With DFT-r2SCAN, we obtain for HfPt2 in Fm-3m, No. 225 a magnetic moment of 0.00 μB/atom.
Calculations on TlY2Pa3O12 in P-3m1, No. 164 with DFT-r2SCAN yield a magnetic moment of 0.00 μB/atom.
With DFT-HSE06, we obtain for SrMg2P2 in P-3m1, No. 164 a magnetic moment of 0.00 μB/atom.
With r2SCAN+rVV10, we obtain for B3AsP2 in P3m1, No. 156 a magnetic moment of 0.00 μB/atom.
With r2SCAN+rVV10, we obtain for Cs2Cu2TiGeO6 in P2/c a magnetic moment of 0.00 μB/atom.
Calculations on Mg3In2Ge3Te9 in P3m1, No. 156 with r2SCAN+rVV10 (remark: the magnetic order is undecided) yield a magnetic moment of 0.03 μB/atom.
Calculations on Mn2Ni3Al5 in C2/m, No. 12 with DFT-r2SCAN yield a magnetic moment of 0.00 μB/atom. When Ni0.6Mn0.4Al (alloy, Pm-3m) is measured, the saturation moment per atom is 0.255 μB (4 K, vibrating sample magnetometry).
With r2SCAN+rVV10, we obtain for ordered Hg0.4Cd0.6Se0.6S0.4 in C222, No. 21 a magnetic moment of 0.00 μB/atom.
Calculations on Rb2LaPd5As2 in Cmcm, No. 63 with DFT-r2SCAN yield a magnetic moment of 0.00 μB/atom.
Calculations on YTc4Ge2 in P42/mnm, No. 136 with DFT-r2SCAN yield a magnetic moment of 0.00 μB/atom.
Calculations on KMnO(PO4) in Pna21, No. 33 with r2SCAN+U (remark: the magnetic order is undecided) yield a magnetic moment of 0.00 μB/atom.
Calculations on Y12ScMg45 in R3m, No. 160 with DFT-r2SCAN (remark: the magnetic order is undecided) yield a magnetic moment of 0.02 μB/atom.
With r2SCAN+rVV10, we obtain for RbYTe2 in R-3m a magnetic moment of 0.00 μB/atom.
With r2SCAN+rVV10, we obtain for K5Bi5Te4S6 in P-1 a magnetic moment of 0.00 μB/atom.
Calculations on Ag31Pb2Cu16O4(PO4)15 in P1, No. 1 with DFT-r2SCAN yield a magnetic moment of 0.00 μB/atom.
With r2SCANh, we obtain for CdTe2 in Pa-3, No. 205 a magnetic moment of 0.00 μB/atom.